formula & symmetry & case & method & calculated Eg^dir [eV] & expt. \\
\hline
MgI2 & - & 2D sheet & DFT-r2SCAN & 4.756 & - \\
Zn2InAl3O8 & No. 166 & at 4 GPa & DFT-HSE06 & 4.853 & - \\
AlTaO4 & No. 12 & under uniaxial strain of -2.25% in the [010] direction, other dimensions fixed & DFT-r2SCAN & 4.997 & - \\
ZnGaPS & No. 160 & - & LDA (VWN) & 1.653 & - \\
RbCl & No. 225 & in the KCl lattice & GW (G0W0@LDA) & 8.145 & unstrained RbCl (rocksalt, Fm-3m): band gap = 8.2 eV (80 K, direct, Γ15(3/2)-Γ1 interband threshold, optical absorption) \\
InAl2BP4 & No. 156 & [0001] axis strained uniaxially by +1.5% & GW (G0W0@PBE) & 0.844 & - \\
Y2Ti2O5S2 & No. 139 & at 4 GPa & HSEsol & 1.750 & Y2Ti2O5S2 (Ruddlesden-Popper type layered perovskite, tetragonal, I4/mmm) at ambient pressure: band gap = 1.9 eV (powder, UV-vis diffuse reflectance spectroscopy) \\
Ca3ZnF8 & No. 65 & - & revPBE+D3(BJ) & 5.354 & - \\
GaAlN2 & No. 156 & +4.5% shear deformation between [0001] and [1-100] & DFT-PBE & 2.515 & - \\
Sb2OTe2 & - & 2D sheet & HSE06@PBE & 1.610 & - \\
CsRbI8 & Pc & - & DFT-HSE06 & 2.685 & - \\
Sc2GaN3 & C2/m & -3% uniaxial strain along [100], other dimensions held & DFT-PBE & 1.211 & - \\